DFT results

1. O4 V2 Zn1 in Fd-3m, #227: DFT (r2SCAN) V/N 10.4 Å3/atom [experiment: volume = 10.62 Å³/atom (diffraction)]
2. chalcopyrite CuGaS2: DFT (r2SCAN) V/N 18.6 Å3/atom [experiment: volume = 18.72 Å³/atom (diffraction)]
3. Ga1 Hf4 N3 in P63/mmc, #194: DFT (r2SCAN) V/N 13.5 Å3/atom
4. ScAsS in Pnma: DFT (r2SCAN) V/N 18.2 Å3/atom
5. Mg1 V4 W5 in P4/mmm, #123: DFT (r2SCAN) V/N 15.0 Å3/atom
6. Dy1 N1 O4 in Aem2, #39: r²SCANh V/N 12.6 Å3/atom
7. gamma-BaAlF5: r²SCAN+rVV10 V/N 13.1 Å3/atom [experiment: volume = 13.47 Å³/atom (diffraction)]
8. Hg1 Mg1 Te2 in I-42d, #122: DFT (r2SCAN) V/N 34.6 Å3/atom
9. Mn1 Si1 Zr1 in Pnma, #62: DFT (r2SCAN) V/N 16.2 Å3/atom
10. Cr1 Ir1 O4 in Cmmm, #65: DFT (r2SCAN) V/N 10.1 Å3/atom
11. Be2 F8 K2 Pb1 in R-3m, #166: r²SCAN+rVV10 V/N 13.0 Å3/atom [experiment: volume = 13.55 Å³/atom (diffraction)]
12. Be1 Sb2 Si1 in I-42d, #122: DFT (r2SCAN) V/N 24.6 Å3/atom
13. LiTa3O8 in C2/c: DFT (r2SCAN) V/N 11.5 Å3/atom [experiment: volume = 11.41 Å³/atom (diffraction)]
14. Y3Sb5O12 in I-43m: DFT (r2SCAN) V/N 15.7 Å3/atom
15. perovskite YRuO3: DFT (r2SCAN) V/N 11.4 Å3/atom
16. Bi1 In1 S4 in P2/m, #10: r²SCAN+rVV10 V/N 23.3 Å3/atom